Computed values

Within PET-OMat-S (machine-learned potential), triclinic W2CrN3 (#1) is found to have a mean atomic volume of 9.7 Å^3/atom.
a trigonal Ga2NAs(11-20) slab (#156) (t_film = 3.6 Å) was studied in PBE+D3(BJ), where its computed electronic band gap equals 2.05 eV.
Within PBE, orthorhombic CuS (Cmcm) is found to have a mean atomic volume of 17.1 Å^3/atom. As measured, CuS (Cmcm) has a volume of 16.71 Å³/atom (8 K, diffraction).
Within PBE+D3(BJ), a sheet of epsilon-indium(II) selenide (1L nanosheet) is found to have an electron affinity χ of 4.36 eV. Experiment gives InSe (layered, R3m) an electron affinity of 4.45 eV (few layers).
A sheet of monoclinic In3TeSeS (#8) (thickness of 3 layers) was studied in PBE+D3(BJ), where its computed E_g^dir equals 0.817 eV.
Within LDA, the (110) surface of zinc-blende SiGe (F-43m) (7.9 Å film, hydrogen-capped) is found to have an electron affinity χ of 3.54 eV.
SnGeS4 (P2/m) was studied in PBE+D3(BJ), where its average nearest-neighbor distance around S (CN = 3) equals 2.501 Å.
Within PET-OMAD-S (machine-learned potential), the (11-20) surface of BaMg2P2 (P-3m1) (8.8 Å film) is found to have a γ_surf of 0.78 J/m².